Calculated properties

Q: What does RPBE give for ZnGeN2 [#156]?
A: The calculated bandgap energy is 0.00 eV.
Measurements on ZnGeN2 (Pna21) find a band gap of 3.2 eV (powder, diffuse reflectance at room temperature).

Task: estimate the MACE-MPA-0+D3(BJ) (machine-learned potential) result for ZrTiS4 [#164].
Answer: frequency of the lowest Γ-point optical mode (negative values denote imaginary frequencies) 26.84 cm-1